Simulation summary

With r2SCAN meta-GGA, we obtain for ordered InAs$_{0.5}$Sb$_{0.5}$ (P$\bar{4}$m2) an E$_{form}$ of 0.00 eV/atom. Calculations on Pb4ICl7 (Pm) with vdW-DF-cx yield an E$_{form}$ of -1.34 eV/atom. With GGA-PBE, we obtain for CoZn5O6 (P3m1) (remark: doubtful: it includes the strain energy of another functional's geometry) an E$_{form}$ of -1.28 eV/atom. Calculations on Ti$_2$LaKO$_6$ (Amm2) with GGA-PBE (remark: doubtful: it includes the strain energy of another functional's geometry) yield an E$_{form}$ of -3.02 eV/atom. With DFT-LDA, we obtain for B2 MgAg (Pm-3m) an E$_{form}$ of -0.29 eV/atom. Experiment gives it a formation enthalpy of -36.9 kJ/mol (273 K, tin solution calorimetry). With SevenNet-l3i5 (machine-learned potential), we obtain for Hf2Zr3Ti3N8 (P2/m) an E$_{form}$ of -1.72 eV/atom. With GGA-PBEsol, we obtain for ordered MnSe$_{0.5}$Te$_{0.5}$ (P$\bar{4}$m2) (remark: not the ground state) an E$_{form}$ of 0.00 eV/atom. With PBE+D3(BJ), we obtain for AlBAsSb (R3m) an E$_{form}$ of 0.07 eV/atom.